DFT results

With WC, we obtain for HfO2 (Pbcn) a calculated band gap of 4.6 eV. Experiment gives HfO2 (monoclinic, P21/c) a band gap of 6.0 eV (approximate).
With r²SCAN, we obtain for α-Sn (Fd-3m) (+2.4% biaxial strain in the (001) plane, other dimensions held) a calculated band gap of 0.0 eV. When unstrained Sn (Fd-3m) is measured, the band gap is 0 eV (at an unstated temperature).
Calculations on HfZrPd2 (Pmmm) (on the lattice of HfZrAu2) with PBEsol+SOC yield a calculated band gap of 0.0 eV.
With PBEsol, we obtain for SrGa2H2 (P-3m1) a calculated band gap of 0.0 eV.
Calculations on OsGaIn (I4mm) with HSE06 yield a calculated band gap of 0.0 eV.
With PBEsol, we obtain for KLi2SbS4 (I-42m) (+1.5% shear strain between [110] and [001]) a calculated band gap of 2.0 eV.
With HSE06, we obtain for Sr2Ca4TeSeS4 (C2) a calculated band gap of 2.9 eV.
Calculations on MgGa2SiN4 (I-42m) (-1.5% biaxial strain in the (001) plane) with GW (G0W0 from r2SCAN) yield a calculated band gap of 4.7 eV.
With r²SCAN, we obtain for CdSbO2F (P21/m) a calculated band gap of 2.5 eV.
With LDA, we obtain for TiGeO4 (I-4m2) (+2% biaxial strain in the (001) plane, other dimensions held) a calculated band gap of 2.3 eV.
With r²SCAN, we obtain for MgZn2SSeTe (P1) a calculated band gap of 1.8 eV.
Calculations on MgY4Zn2Al (R-3m) with HISS yield a calculated band gap of 0.0 eV.
Calculations on SrSbBiO6 (P312) (+3% uniaxial strain along [11-20], other dimensions held) with PBEsol yield a calculated band gap of 1.5 eV.
With SCAN+rVV10, we obtain for Al3NP2 (P3m1) (at 5 GPa) a calculated band gap of 0.6 eV.
Calculations on ZnO2 (Pa-3) with MS2 yield a calculated band gap of 2.8 eV. When ZnO2 (Pa-3) is measured, the band gap is 4.5 eV (nanostructure, optical measurement).
Calculations on half-Heusler HfPdSn (+1.2% biaxial strain in the (111) plane) with PBEsol yield a calculated band gap of 0.3 eV.
With rMS-RPBEl, we obtain for Hf2NiAl3 (R-3m) a calculated band gap of 0.0 eV.
With r²SCAN, we obtain for Na2AuBr (Fm-3m) a calculated band gap of 1.6 eV.
With vdW-DF3-opt1, we obtain for Li2ClI (I-42d) a calculated band gap of 4.4 eV.
With HSE06, we obtain for Ca3Al2Se6 (R3) a calculated band gap of 2.6 eV.
With r2SCANh, we obtain for CaIn2O4 (Cmcm) a calculated band gap of 3.2 eV. Experiment gives CaIn2O4 (orthorhombic, Pnma) a band gap of 3.88 eV (powder, diffuse reflectance).
Calculations on ZrGe2N4 (R3m) with HSEsol yield a calculated band gap of 2.0 eV.
With HISS, we obtain for TiCuAl4 (Amm2) a calculated band gap of 0.0 eV.
Calculations on Ti2Pd2Au2InAl (P-4m2) with r²SCAN yield a calculated band gap of 0.0 eV.